First-principles data

When Ge$_{3}$Si$_{3}$N$_{8}$ in R-3m is calculated with SevenNet-l3i5 (machine-learned potential), the volume per atom is 9.3 Å^3/atom.
When ZrTiO$_{4}$ in R-3m (at 1.5 GPa) is calculated with PBEsol, the volume per atom is 9.9 Å^3/atom.
We ran LDA on Pb4SSe3 in Pmm2 (started as Pm) and found that its volume per atom is 26.4 Å^3/atom.
We ran PBEsol+U on ilmenite-type ZnSiO3 in R-3 and found that its volume per atom is 8.6 Å^3/atom. Experimentally, ZnSiO3 (C2/c) has a volume of 11.05 Å³/atom (diffraction).
We ran PET-OMAD-S+D3(BJ) (machine-learned potential) on Mg$_{2}$AsCl in R3m (remark: doubtful: it relaxed to a cell whose proportions differ from the given one's by over 8%) and found that its volume per atom is 24.2 Å^3/atom.
We ran PBE on CdInAlO$_{4}$ in R3m (at 15 GPa) and found that its volume per atom is 11.7 Å^3/atom.
We ran AM05 on CdHgTe$_{2}$ in Pmc2$_{1}$ and found that its volume per atom is 35.1 Å^3/atom.
We ran EAM (force field) on FeCo$_{2}$Ni$_{4}$Au in Pmm2 (under biaxial strain of -1% in the (100) plane) and found that its volume per atom is 11.7 Å^3/atom.
When ScGe$_{2}$SbTe$_{5}$ in P3m1 (under biaxial strain of +1.5% in the (0001) plane) is calculated with rev-vdW-DF2, the volume per atom is 29.7 Å^3/atom.
We ran PBEsol on AlMoN$_{2}$ in P-3m1 (at 1.5 GPa) and found that its volume per atom is 9.1 Å^3/atom.
We ran PBE on HgZn$_{7}$SeTe$_{7}$ in Pm (-2% strain applied along the [001] axis) and found that its volume per atom is 29.3 Å^3/atom.
We ran PBE on PdNi$_{3}$GeSi in Pmma (at 3 GPa) and found that its volume per atom is 12.4 Å^3/atom.